DFT results

With rev-vdW-DF2, we obtain for TaNbCSn (P-3m1) (constrained to the VNbCSn lattice) a density of states within about 0.2 eV of the Fermi level of 0.383 states/eV per atom.

With LDA, we obtain for In2O3 (C2/m) (remark: doubtful: it includes the strain energy of another functional's geometry) a formation energy of -1.86 eV per atom. In the lab, In2O3 (Ia-3) shows a formation enthalpy of -925.8 kJ/mol, or -1.919 eV/atom (298 K, Kubaschewski thermochemical tables).

With r²SCAN, we obtain for Y5ScN4 (C2/m) a mean distance from Sc to its 3 nearest neighbours of 2.396 Å and a mean distance from Y to its 3 nearest neighbours of 2.377 Å.

With r²SCAN+D3(BJ), we obtain for SnMoS3Te (P3m1) (P = 4 GPa) a volume of 20.4 Å³ per atom.

With PBEsol+DMFT, we obtain for Y2NiZn (Fm-3m) a largest lasting moment of a d shell in the paramagnet of 0.087 μB, a largest instantaneous moment of a d shell of 1.028 μB and a mass enhancement of the quasiparticles of 1.150.

Calculations on V4GaPb (P4/mmm) with SCAN (remark: doubtful: it includes the strain energy of another functional's geometry) yield a formation energy of -0.06 eV per atom.

With PET-OMat-S+D3(BJ) (machine-learned potential), we obtain for Sn7GeAs8Se8 (P2) (P = 2 GPa) (remark: without LO-TO splitting) a highest zone-center phonon of 281 cm⁻¹.

Calculations on MgZn3S3Te (Amm2) with PET-MAD-S 1.6 (machine-learned potential) yield a formation energy of -1.04 eV per atom.